MACE-MPA-0 (machine-learned potential) run on Zn2AuRu [P4/mmm] (remark: without LO-TO splitting) finished: highest zone-center phonon = 186 cm⁻¹
DFT-PBEsol run on Ga2CuCo [I-4m2] (remark: without LO-TO splitting) finished: highest zone-center phonon = 238 cm⁻¹
DFT-PBEsol run on In7NP3As3 [R3m] (remark: without LO-TO splitting) finished: highest zone-center phonon = 492 cm⁻¹
DFT-r2SCAN run on LuCsSe2 [P63/mmc], in the CsLuS2 lattice finished: lowest optical phonon at the zone centre (negative if imaginary) = 38.79 cm⁻¹, mean electronic relative permittivity = 5.579, long-wavelength refractive index (mean over directions) = 2.362, birefringence (extraordinary less ordinary index) = -0.144
PBEsol+D3(BJ)+U run on ordered Mg0.5Zn0.5O [Cmmm], (001) plane strained biaxially by -0.5% finished: calculated smallest direct gap = 2.393 eV; vs observed: Mg0.5Zn0.5O (alloy, P63mc): band gap 4.5 eV (film)
DFT (LDA) run on WBaO4 [P21/m] finished: volume = 13.8 Å³ per atom
LAK run on CdHg2Zn2Te5 [I-4m2] finished: calculated smallest direct gap = 0.653 eV
DFT-PBEsol run on marcasite-type FeSe2, (010) plane strained biaxially by +3% finished: lowest optical phonon at the zone centre (negative if imaginary) = 143.9 cm⁻¹, mean lattice thermal conductivity at 300 K = 19.68 W/(m K), mean lattice thermal conductivity at 300 K with a single isotope of each element = 22.79 W/(m K); vs observed: unstrained FeSe2 (Pnnm): thermal conductivity 7.96 W/(m K) (polycrystal, 99.7% dense, 300 K, less the electrons' part, laser flash)